rhombohedral Fe2Rb2O3Se (space group R32) by r2SCAN -> theoretical band gap E_g 2.32 eV
Ac2MnPdO6 (space group C2/m) by r2SCAN+U -> theoretical band gap E_g 0.59 eV
monoclinic CuTeCl6 (space group C2) by r2SCAN -> total magnetic moment per atom 0.00 Bohr magnetons per atom
monoclinic lithium hexafluoroaluminate (space group C2/m) by r2SCAN -> formation energy per atom -3.43 eV/atom [measured: Li3AlF6 (C2/c): formation enthalpy = -3384 kJ/mol (298 K, NIST-JANAF thermochemical tables)]
cubic FeKRb2F6 (space group Fm-3m) by r2SCAN+U -> cell volume per atom 17.5 A^3/atom [measured: volume = 17.44 Å³/atom (293 K, diffraction)]
monoclinic Os3As4Te2 (space group P21/c) by HSE06 -> theoretical minimum direct band gap 1.98 eV
orthorhombic BePtSc (space group Pnma), spin-paired calculation by r2SCAN -> cell volume per atom 14.9 A^3/atom
trigonal AgTmTe2 (space group P3m1) by HSE06 (remark: 4f levels left out) -> theoretical minimum direct band gap 2.56 eV